Simulation summary

vdW-DF-cx run on monoclinic NaH3Se2O6 (space group #14) finished: formation energy = -1.06 eV atom⁻¹; vs expt.: formation enthalpy -1316.6 kJ/mol (single crystal, 298.15 K, solution/reaction calorimetry)
r²SCAN+D3 run on monoclinic Na2Ti6O13 (space group #12) finished: formation energy = -3.17 eV atom⁻¹; vs expt.: formation enthalpy -6320 kJ/mol (powder, 298.15 K, hydrofluoric acid solution calorimetry)
vdW-DF2 run on cubic MgNi3C (space group #221) finished: formation energy = -0.08 eV atom⁻¹
r²SCAN0 run on CsCl-type TmAu (space group #221) finished: formation energy = -0.95 eV atom⁻¹
vdW-DF-cx run on NASICON-type RbTi2(PO4)3 finished: formation energy = -2.64 eV atom⁻¹
vdW-DF2 run on Ni2ZrAl (space group Fm-3m) finished: formation energy = -0.62 eV atom⁻¹
HSE06+D3 run on monoclinic KEuGeS4 (space group #4) finished: formation energy = -1.29 eV atom⁻¹
revTPSS run on B1 YS finished: formation energy = -2.16 eV atom⁻¹
PBE0 run on β-GeTe finished: formation energy = -0.01 eV atom⁻¹; vs expt.: GeTe (R3m): formation enthalpy -49.6 kJ/mol (at 298 K)
PBE0 run on monoclinic Tl3CuNb2Se12 (space group #14) finished: formation energy = -0.55 eV atom⁻¹
vdW-DF-cx run on CsErZnSe3 (space group Cmcm) finished: formation energy = -1.44 eV atom⁻¹
PBE run on corundum-type Rh2O3 finished: formation energy = -0.67 eV atom⁻¹; vs expt.: Rh2O3 (phase not stated): formation enthalpy -383 kJ/mol, or -0.7939 eV/atom (298 K)
r2SCAN run on orthorhombic Mo2C finished: formation energy = -0.12 eV atom⁻¹; vs expt.: formation enthalpy -52.3 kJ/mol (orthorhombic, 298 K)
r²SCANh run on Ba6SbB3S12 (space group P21/c) finished: formation energy = -1.67 eV atom⁻¹
HSEsol run on NaH (space group Fm-3m) finished: formation energy = -0.25 eV atom⁻¹; vs expt.: formation enthalpy -13.8 kcal/mol, or -0.299 eV/atom
PBE0 run on tetragonal Tl2Ba2CaCu2O8 (space group #139) finished: formation energy = -1.55 eV atom⁻¹